When a neutral vacant Se site (site 2 of 2) in Cd3S2Se (space group No. 8) (36-atom cell) is calculated with HSE03, the calculated largest Eg near the Fermi energy is 2.304 eV and the calculated occupied-unoccupied gap is 2.304 eV.

We ran PBEsol+D3 on In2GaAl3Sb6 (space group No. 8) and found that its calculated largest Eg near the Fermi energy is 0.352 eV and its calculated occupied-unoccupied gap is 0.352 eV.

When GeSi5N8 (space group No. 6) is calculated with DFT (LDA), the calculated largest Eg near the Fermi energy is 3.986 eV and the calculated occupied-unoccupied gap is 3.986 eV.

When a neutral vacant O site (next to 3 Mn) in Zn2Mn3O8 (space group No. 186) (26-atom cell) is calculated with PBEsol+U (remark: doubtful), the calculated largest Eg near the Fermi energy is 0.680 eV.

When Pb incorporated on the Ag sublattice in chalcopyrite AgInS2 (space group No. 122) (1 in 8) is calculated with DFT-r2SCAN, the calculated largest Eg near the Fermi energy is 0.989 eV and the calculated occupied-unoccupied gap is 0.000 eV. In the lab, undoped AgInS2 (chalcopyrite, I-42d) shows a band gap of 1.9 eV (298 K, low-temperature form).

We ran PBE+D3(BJ) on Bi incorporated on the S sublattice in Ga4TeSe2S (space group No. 160) (1 in 4) and found that its calculated largest Eg near the Fermi energy is 0.224 eV and its calculated occupied-unoccupied gap is 0.000 eV.

When KMgScN2 (space group P-4m2) is calculated with r²SCANh, the calculated largest Eg near the Fermi energy is 2.452 eV and the calculated occupied-unoccupied gap is 2.452 eV.

We ran HSE06@PBE on a neutral Mg-on-Zn antisite defect in MgZnO2 (space group No. 166) (64-atom cell) and found that its calculated largest Eg near the Fermi energy is 4.726 eV and its calculated occupied-unoccupied gap is 4.726 eV. In the lab, MgZnO2 (alloy, P63mc) shows a band gap of 4.5 eV (film).

When a neutral vacant Ga site in Mg3GaAlO6 (space group No. 160) (44-atom cell) is calculated with HSE03, the calculated largest Eg near the Fermi energy is 2.987 eV, the calculated occupied-unoccupied gap is 0.000 eV, the total spin moment ms of the cell is 3 μ_B and the maximum atom-resolved spin moment is 0.672 μ_B.

We ran DFT-PBE on a sheet of BiSbSeTe2 and found that its calculated largest Eg near the Fermi energy is 0.698 eV and its calculated occupied-unoccupied gap is 0.698 eV.

When a neutral vacant Sc site (site 2 of 2) in GeSc4Te7 (space group No. 164) (36-atom cell) is calculated with DFT (LDA) (remark: doubtful: the moment doesn't fit the electron count, so bands are partly filled on this k-mesh), the calculated largest Eg near the Fermi energy is 0.254 eV and the calculated occupied-unoccupied gap is 0.000 eV.

We ran LAK on a neutral vacant Sr site in scheelite-type SrMoO4 (space group No. 88) (24-atom cell) and found that its calculated largest Eg near the Fermi energy is 3.150 eV and its calculated occupied-unoccupied gap is 0.729 eV.